Ba$_{3}$As (#166) by PET-OMat-S (machine-learned potential) => lowest optical phonon at the zone centre (negative if imaginary) 21.83 cm⁻¹
MnFeB$_{2}$ (0 1 0) surface (#38), 4.3 Å slab by PET-OMat-S (machine-learned potential) => surface energy 3.20 J/m2
TaIr$_{2}$, (010) slab, slab thickness of about 12 Å by MS-B86bl => density of states within about 0.2 eV of the Fermi level 0.619 states/eV per atom
Zr6AuGa (Pm-3) by PBEsol => density of states within about 0.4 eV of the Fermi level 0.886 states/eV per atom
RbInMo$_{2}$O$_{8}$ (rubidium indium molybdate) (#164), F$_{O}$ defect (1-fold site), 1/24 substitution by DD-PBE0 => calculated gap between filled and empty levels 4.402 eV, net spin moment of the cell 1 μB
PtTe$_{5}$ (1 0 0) surface (#65), 8.2 Å slab by HSE12 (remark: doubtful: it includes the strain energy of another functional's geometry) => surface energy 0.61 J/m2
SnGe$_{2}$ (1 0 0) surface (#74), H-terminated 8.4 Å slab by r2SCAN => electron affinity 3.58 eV
Pt$_{2}$PdB (#63) by PBEsol => lowest optical phonon at the zone centre (negative if imaginary) 55.87 cm⁻¹
RuFeAl$_{2}$ (1 1 0) surface (#225), 6.2 Å slab by PBEsol => density of states within about 0.2 eV of the Fermi level 1.216 states/eV per atom, spin polarisation near the Fermi level -55.44 %, largest spin moment on one atom 2.220 μB
ordered Zr$_{0.5}$Ti$_{0.5}$FeH (#12) by PET-OMat-S (machine-learned potential) => volume 10.4 Å³/atom
NbVF$_{6}$ (#225), Hf$_{Nb}$ defect, 1/4 substitution by HSE06 (remark: not the ground state) => net spin moment of the cell 9 μB, largest spin moment on one atom 2.689 μB
IrB$_{3}$ (#194) by HSE12 => density of states within about 0.4 eV of the Fermi level 0.286 states/eV per atom
Pd$_{6}$AuAg (#123) by PBEsol => density of states within about 0.4 eV of the Fermi level 1.180 states/eV per atom
ordered Hf$_{0.5}$Ti$_{0.5}$NiSi (#8) by PBEsol => calculated band gap 0.72 eV
Li$_{3}$PSO$_{3}$ (#8) by r2SCAN => electron effective mass 0.65 m_e
NbCoP (0 1 0) surface (#62), 7.1 Å slab by HISS => ionization potential 4.49 eV
YSeO3F (P21/m), (010) surface, 3.5 Å film by HSE06 => electron affinity 2.19 eV
TiBr$_{2}$I (#63) by LDA (remark: doubtful: the cell's symmetry or starting geometry may have kept it from a lower structure) => magnetic moment 0.03 μB/atom
W$_{7}$Mo$_{5}$ (1 0 0) surface (#12), 13.3 Å slab by PBEsol => calculated band gap 0.00 eV
TiVGe (#139), N$_{i}^{0}$ defect, 30 atoms per supercell, pure elements as reference by LDA (remark: doubtful: it includes the strain energy of another functional's geometry) => formation energy -3.50 eV
Co$_{2}$Pt$_{5}$Ni$_{3}$ (1 0 0) surface (#12), 16.3 Å slab by PBEsol => work function 4.94 eV
TaSn$_{2}$ (#70) by PBEsol => formation energy -0.10 eV/atom
Ti$_{2}$Co$_{2}$NiSi$_{4}$ (11$\bar{2}$0) surface (#164), 7.6 Å slab by r2SCAN => mean distance to the nearest neighbour 2.268 Å, distance between the film's outermost nuclei 5.758 Å, shortest distance between two atoms 2.217 Å
RhPtPd$_{2}$Ga$_{2}$ (#26) by PBEsol => volume 14.2 Å³/atom
Sc$_{8}$C$_{3}$Se$_{3}$O (#166), P$_{C}$ defect, 1/6 substitution by LDA (remark: doubtful: it includes the strain energy of another functional's geometry) => substitution energy -1.03 eV
ordered Y$_{2}$Si$_{0.75}$Ge$_{1.25}$O$_{7}$ (#1) by r2SCAN (remark: doubtful: the cell isn't fully relaxed) => volume 12.7 Å³/atom
Ru$_{7}$Co$_{3}$ (#187), Mn$_{Co}$ defect (site 1 of 2), 16.7% Mn-doped by r2SCAN (remark: doubtful) => net spin moment of the cell 11 μB
Ba$_{3}$PtO$_{4}$ (#139), Fe$_{Pt}$ defect, 1/4 substitution by HSE12 (remark: doubtful) => calculated widest gap near the Fermi level 2.437 eV
CrF5 (C2/c), neutral Cu interstitial, 36-atom cell, Cr-rich by r²SCAN+rVV10 (remark: doubtful) => formation energy -4.18 eV
BaSi2 (Cmmm) by r2SCAN => volume 25.4 Å³/atom [observed: BaSi2 (P-3m1): volume = 25.20 Å³/atom (diffraction)]
La$_{5}$RuTe$_{4}$ (0 0 1) surface (#87), 9.6 Å slab by PBEsol => density of states within about 0.2 eV of the Fermi level 0.909 states/eV per atom
TlCuZrSe$_{3}$ (1 1 0) surface (#63), 3.7 Å slab by HISS+SOC => calculated band gap 1.21 eV